DFT results

[HSE06] Re2NiZn2TeO14 [P-31c, no. 163]: calculated electronic band gap = 2.81 eV
[HSEsol] Ta3Hf2Cd4Mg4La3O24 [P1, no. 1]: calculated electronic band gap = 4.76 eV
[r2SCAN+rVV10] lanthanum zinc telluride (La4ZnTe3) [Pm-3m, no. 221]: calculated electronic band gap = 0.00 eV
[r2SCAN+rVV10] Ti2Be17 [R-3m]: calculated electronic band gap = 0.00 eV
[HSE06] barium molybdenum sulfide (BaMoS4) [C2/m, no. 12]: calculated electronic band gap = 1.64 eV
[HSE06] ReTeS [F-43m, no. 216]: calculated electronic band gap = 0.61 eV
[HSE06] aluminum ruthenium oxide (AlRuO3) [R32, no. 155]: calculated electronic band gap = 1.50 eV
[HSE06] LiInHfZrS6 [C2/c]: calculated electronic band gap = 2.12 eV
[G0W0 with spin-orbit coupling] cesium zinc selenide (Cs2ZnSe2) [I4/mmm, no. 139]: calculated electronic band gap = 3.89 eV
[HSE06] Cd3ZnTe2Se2 [Pmn21]: calculated electronic band gap = 1.50 eV
[r2SCAN+rVV10] Ba3Ge2Si2Te [I-42m, no. 121]: calculated electronic band gap = 0.83 eV
[r2SCAN+U] titanium vanadium oxide (Ti5V7O28) [R3, no. 146]: calculated electronic band gap = 0.00 eV
[r2SCANh] Ir4CdBa3K8O16 [C2, no. 5]: calculated electronic band gap = 1.70 eV
[GW (G0W0@r2SCAN)] wurtzite MgS [P63mc]: calculated electronic band gap = 5.56 eV
[HSE06] potassium copper tungsten sulfide (K3Cu3W2S7) [P2_1, no. 4]: calculated electronic band gap = 0.63 eV
[HSE06] SnSi9 [I-4]: calculated electronic band gap = 1.11 eV
[G0W0 with spin-orbit coupling] LiTaO2 [P63/mmc]: calculated electronic band gap = 2.62 eV
[DD-RSH-CAM with spin-orbit coupling] spinel Ga2CdO4 [Fd-3m, no. 227]: calculated electronic band gap = 4.60 eV; vs expt.: band gap 3.5 eV (powder, diffuse reflectance)
[HSE06] Al3CaBO7 [C2, no. 5]: calculated electronic band gap = 5.97 eV
[HSE06] lithium mercury gallium sulfide (LiHgGaS3) [C222_1, no. 20]: calculated electronic band gap = 2.44 eV
[HSE06] bismuth phosphide (BiP7) [P2_13, no. 198]: calculated electronic band gap = 2.15 eV
[HSE06] Ga2Ac4AsN5 [C2/c, no. 15]: calculated electronic band gap = 1.62 eV
[HSE06] Nb6SiS14 [P1, no. 1]: calculated electronic band gap = 0.15 eV
[r2SCAN+rVV10] RhSbSe [P2_13, no. 198]: calculated electronic band gap = 0.89 eV
[r2SCAN+rVV10] Cs3Pd4Sn2 [Fmm2]: calculated electronic band gap = 0.00 eV
[r²SCAN] Ti9Au2C6Cl4 [P-31m]: calculated electronic band gap = 0.00 eV
[HSE06] Hg2K4PoSe [R-3m, no. 166]: calculated electronic band gap = 2.11 eV
[HSE06] YSb3O6 [R-3, no. 148]: calculated electronic band gap = 3.69 eV
[DD-r2SCANH with spin-orbit coupling] Cd4Se3S [Pmn21]: calculated electronic band gap = 2.03 eV
[HSE06] CaSiP2 [I-42d, no. 122]: calculated electronic band gap = 2.06 eV
[HSE06] CuYLaPO2 [P6_3mc, no. 186]: calculated electronic band gap = 1.08 eV
[HSE06] ZnYAsO [R-3m, no. 166]: calculated electronic band gap = 1.48 eV; vs expt.: ZnYAsO (P4/nmm): band gap 1.9 eV (optical)